We ran HSE06 on tetragonal barium squarate (I4_1/amd, #141) and found that its mean atomic volume is 17.2 Å^3/atom. In the lab, BaC4O4 (I4/mcm) shows a volume of 13.94 Å³/atom (diffraction). When tetragonal RuAl2 (I4/mmm, #139) (+0.5% axial strain in the [001] direction) is calculated with PBEsol, the mean atomic volume is 13.7 Å^3/atom. When cubic calcium boride (Pm-3m, #221) is calculated with MS0, the mean atomic volume is 10.1 Å^3/atom. Experimentally, it has a volume of 10.21 Å³/atom (diffraction). When La3PbN2 (I4/mmm) is calculated with mBEEF, the mean atomic volume is 24.5 Å^3/atom. We ran PBEsol on rhombohedral Ba4CaTe5 (R-3m, #166) and found that its mean atomic volume is 39.6 Å^3/atom. When trigonal Ac2SeTeBr2 (P-3m1, #164) is calculated with SevenNet-l3i5 (machine-learned potential), the mean atomic volume is 32.0 Å^3/atom. We ran r²SCAN on orthorhombic BeZnSeTe (P222_1, #17) and found that its mean atomic volume is 22.6 Å^3/atom. When Fe2IrZn (Cmmm) (spins parallel) is calculated with r²SCAN (remark: doubtful: it relaxed to a cell whose proportions differ from the given one's by over 8%), the mean atomic volume is 13.2 Å^3/atom. When 3R-silver gallate (+2.25% isotropic strain within the (0001) plane) is calculated with r²SCAN, the mean atomic volume is 12.5 Å^3/atom. In the lab, unstrained AgGaO2 (Pna21) shows a volume of 13.59 Å³/atom (293 K, diffraction). When monoclinic HfRu3N4 (C2/m, #12) is calculated with vdW-DF-cx, the mean atomic volume is 10.3 Å^3/atom. We ran OFR2 on cubic Ta7Ni (Pm-3, #200) and found that its mean atomic volume is 17.2 Å^3/atom. When trigonal NaAgCdSeS (P3m1, #156) (+1.5% axial strain in the [1-100] direction) is calculated with PBEsol, the mean atomic volume is 22.4 Å^3/atom. We ran r²SCAN on rhombohedral InGa6As7 (R3m, #160) and found that its mean atomic volume is 23.6 Å^3/atom. When C3H7NO2 (P-1) (at 2 GPa) is calculated with HSE06+D3, the mean atomic volume is 7.8 Å^3/atom. In experiments on C3H7NO2 (P-1) at ambient pressure, the volume is 9.91 Å³/atom (diffraction). We ran r²SCAN on ScAgSnS4 (Imma) and found that its mean atomic volume is 22.3 Å^3/atom. We ran r²SCAN on orthorhombic Cu2HgSnSe2S2 (Fmm2, #42) (+0.8% isotropic strain within the (001) plane) and found that its mean atomic volume is 23.1 Å^3/atom.